First-principles data

[DFT (r2SCAN)] B1 Ga4 P4 Sb1(11-20) surface in R3m, rhombohedral, 5.7 Å thick film: density of states N(E) averaged over approximately E_F ± 0.2 eV = 0.117 states/eV per atom
[DFT (PBEsol)] MnPt2Zn8 in Immm, (010) surface, 10.5 Å film (remark: not the ground state): magnetization M = 0.30 Bohr magnetons per atom
[SevenNet-0 (machine-learned potential)] Ca4 In2 O1 in I4_1/amd, tetragonal (remark: doubtful: it relaxed to a cell whose proportions differ from the given one's by over 8%): c44 = 18.92 GPa, Poisson's ratio (Voigt–Reuss–Hill average) = 0.295, polycrystalline longitudinal sound velocity = 4.199 km/s, v_t (polycrystal) = 2.265 km/s, Debye temperature (elastic) = 258.2 K
[mTASK] HP2-silicon(IV) sulfide, Au_Si center (site 3 of 3), 1-in-12 replacement: cell spin magnetic moment = 1 μ_B, largest local spin magnetic moment μ_spin = 0.235 μ_B
[DFT (r2SCAN)] 6H-carborundum, Ru_Si center (site 2 of 3), 1-in-24 replacement: cell length a = 3.089 Å, lattice parameter c = 15.17 Å, mean distance between the dopant and its 4 nearest neighbours = 1.982 Å, volume change per atom = 1.121 %
[DFT (r2SCAN)] Co1 Fe1 Zr4 in I422, tetragonal, Co_Fe^{0} center, 24 atoms per supercell: average displacement of first-nearest-neighbor atoms away from the defect site = 0.004 Å, max. displacement of host atoms = 0.038 Å
[hybrid DFT (HSE06)] Ge1 La2 Pd2 Si3 in Amm2, orthorhombic: calculated band gap = 0.00 eV
[B1WC] Pt3 S3 Se5 Sn1 in Pm, monoclinic: calculated widest DOS gap near the Fermi level E_F = 0.937 eV, calculated energy gap between occupied and unoccupied states = 0.937 eV
[DFT (r2SCAN)] Al1 Ge4 La2 Ni3 in C222, orthorhombic, As_Ge center (site 1 of 3), 1-in-12 replacement: substitutional energy = -0.36 eV
[DFT (r2SCAN)] ringwoodite (dimagnesium silicate), Au_Si center, 1-in-8 replacement: cell spin magnetic moment = 3 μ_B, largest local spin magnetic moment μ_spin = 1.005 μ_B
[DFT (LDA)] Ge1 Pt1 Zr2(010) surface in P2_1/m, monoclinic, 7.8 Å thick film (remark: doubtful: it includes the strain energy of another functional's geometry): γ_surf = 2.09 J/m²
[SCAN] 2H-tungsten(IV) sulfide in P6_3/mmc, hexagonal, Au_W center, 1-in-8 replacement: largest local spin magnetic moment μ_spin = 0.512 μ_B
[r2SCAN+D3(BJ)] Ta2W3S5Se5 in Cm: density of states N(E) averaged over approximately E_F ± 0.4 eV = 0.223 states/eV per atom
[DFT (LDA)] BaN6 in P21/m, (010) surface, 4.3 Å film (remark: doubtful: it includes the strain energy of another functional's geometry): γ_surf = 0.30 J/m²
[DFT (PBEsol)] O1 Zr3 in P6_322, hexagonal: cell volume per atom = 17.4 A^3/atom [experiment: O1 Zr3 (R-3c): volume = 17.83 Å³/atom (diffraction)]
[r2SCAN+SOC] Ag2 Au1 S2(101) surface in I4/mmm, tetragonal, 10.8 Å thick film (remark: doubtful: it includes the strain energy of another functional's geometry): γ_surf = 0.40 J/m²